We ran DFT-PBEsol on AgCu<sub>2</sub>Ni (I4/mmm, No. 139) and found that its electronic density of states near the Fermi level (within about 0.2 eV) is 0.468 states/eV per atom, its Fermi-surface average of v<sub>F</sub> is 5.418 10⁵ m/s, its Voigt–Reuss–Hill shear modulus is 52.93 GPa, its Hill Young's modulus E<sub>H</sub> is 143.6 GPa, its stiffness matrix element C11 is 205.4 GPa and its stiffness matrix element C12 is 141.4 GPa.
We ran DFT-PBEsol on Nb substituting for V in Sr3V2O8 (R-3m) (1 in 4) and found that its energy of substitution is 0.17 eV.
When Ga<sub>4</sub>SrY (I-4m2, No. 119) is calculated with MACE-MPA-0 (machine-learned potential), the formation energy per atom is -0.55 eV per atom.
We ran hybrid DFT (HSE06) on a (11-20) slab of Ag<sub>3</sub>Te (P6<sub>3</sub>/mmc, No. 194) (9.2 Å film) and found that its electronic density of states near the Fermi level (within about 0.2 eV) is 0.198 states/eV per atom.
We ran hybrid DFT (HSE06) on a neutral arsenic vacancy defect (next to 2 Nb, 3 P and 1 Ta) in ordered Ta<sub>0.5</sub>Nb<sub>0.5</sub>As<sub>1.25</sub>P<sub>0.75</sub> (Cm, No. 8) (36-atom cell, from the pure elements) and found that its formation energy E<sub>f</sub> is 3.40 eV.
When AlNi<sub>6</sub>Ti (P4/mmm, No. 123) is calculated with WC, the electronic density of states near the Fermi level (within about 0.4 eV) is 0.793 states/eV per atom.
When a (100) slab of Ge<sub>2</sub>InPd<sub>7</sub> (I4/mmm, No. 139) (6.0 Å film) is calculated with rev-vdW-DF2 (remark: doubtful), the electronic density of states near the Fermi level (within about 0.2 eV) is 0.385 states/eV per atom.
We ran DFT (r2SCAN) on a neutral P vacancy (site 1 of 6) in GaAl4B3P8 (Cm) (32-atom cell) (remark: doubtful: the result may have an error that comes from the set-up or the analysis) and found that its average outward breathing displacement of the defect's nearest neighbours is 0.431 Å.
We ran DFT-PBEsol on a (001) slab of AuPd<sub>8</sub>Zn<sub>2</sub> (C2/m, No. 12) (17.8 Å film) and found that its calculated band gap is 0.00 eV.
We ran DFT-PBEsol on a tungsten substitutional on copper in delafossite CuO<sub>2</sub>Y (R-3m, No. 166) (1 in 13) and found that its energy of substitution is 2.64 eV.
We ran vdW-DF2 on PtSe<sub>6</sub>SnTi (P312, No. 149) (remark: doubtful: the cell and its end members may not have kept one structure) and found that its energy relative to the composition-weighted average of Sn<sub>2</sub>PtSe<sub>6</sub> and Ti<sub>2</sub>PtSe<sub>6</sub> in their P-31m forms is 43.86 meV per atom.
When HSe<sub>2</sub>V (R3m, No. 160) is calculated with HSE12, the absorption edge at α = 10 μm⁻¹ is 2.588 eV, the R(589 nm) is 37.95 %, the RI at 589 nm is 4.208, the Im(ñ) at 589 nm is 0.000, the RI at 193 nm is 1.216 and the Im(ñ) at 193 nm is 2.623.
When a (010) slab of ClF<sub>2</sub>GeK (P2<sub>1</sub>/m, No. 11) (8.8 Å film) is calculated with DFT-PBEsol, the calculated min. direct gap is 3.261 eV.
We ran hybrid DFT (HSE06) on a magnesium substitutional on aluminum in Al<sub>2</sub>MnO<sub>8</sub>W (Cmmm, No. 65) (1 in 4) (remark: doubtful: it includes the strain energy of another functional's geometry) and found that its energy of substitution is 3.46 eV.
When a (101) slab of alpha″-Fe<sub>8</sub>N (12.4 Å film) is calculated with DFT-PBEsol, the specific surface energy is 2.78 J/m².
We ran DFT-PBEsol on a cobalt substitutional on platinum in PdPt<sub>2</sub> (I4/mmm, No. 139) (1 in 18) and found that its electronic density of states near the Fermi level (within about 0.4 eV) is 1.495 states/eV per atom, its spin polarization near E<sub>F</sub> is -8.92 % and its maximum local spin moment is 2.171 μ_B.
When a rhenium substitutional on mercury in stannite-type Cu<sub>2</sub>HgSiTe<sub>4</sub> (1 in 5) is calculated with MVS (remark: doubtful: the moment doesn't fit the electron count, so bands are partly filled on this k-mesh), the calculated maximum gap around the Fermi energy is 0.335 eV and the calculated HOMO-LUMO energy gap ΔE<sub>HL</sub> is 0.000 eV.
We ran DFT (r2SCAN) on a gallium substitutional on tin in calcium metastannate (CaSnO<sub>3</sub>) (R-3, No. 148) (1 in 8) and found that its calculated maximum gap around the Fermi energy is 3.739 eV and its calculated HOMO-LUMO energy gap ΔE<sub>HL</sub> is 0.000 eV. When undoped CaSnO3 (R-3) is measured, the band gap is 4.4 eV (powder, optical absorption).
When a film with its surfaces parallel to the (110) planes of Au<sub>3</sub>CuHf<sub>2</sub> (about 7 Å thick, with Hg for the outermost Au) is calculated with BEEF-vdW, the work function Φ is 4.48 eV.
When ordered Zr<sub>0.75</sub>Ti<sub>0.25</sub>As (P3m1, No. 156) is calculated with r²SCAN+D3(BJ), the electronic density of states near the Fermi level (within about 0.4 eV) is 0.386 states/eV per atom.
We ran hybrid DFT (HSE06) on a neutral hafnium vacancy defect in ordered Hf<sub>0.5</sub>Zr<sub>0.5</sub>AsS (C2, No. 5) (30-atom cell) and found that its electronic density of states near the Fermi level (within about 0.4 eV) is 0.187 states/eV per atom.
We ran PBEsol+DMFT on an oxygen substitutional on boron in Al<sub>3</sub>B<sub>2</sub>Fe<sub>5</sub> (P4/mbm, No. 127) (12.5% O) and found that its maximum dynamically screened moment of a d shell in the paramagnetic state is 0.770 μ_B and its highest instantaneous on-site magnetic moment of the d electrons is 1.855 μ_B.
When a (100) slab of Nb<sub>2</sub>Ti (I4/mmm, No. 139) (11.4 Å film) is calculated with DFT (r2SCAN), the work function Φ is 3.57 eV.
We ran hybrid DFT (HSE06) on the (100) surface of Y2InSn2 (P4/mbm) (11.6 Å film) (remark: doubtful: it includes the strain energy of another functional's geometry) and found that its specific surface energy is 0.77 J/m².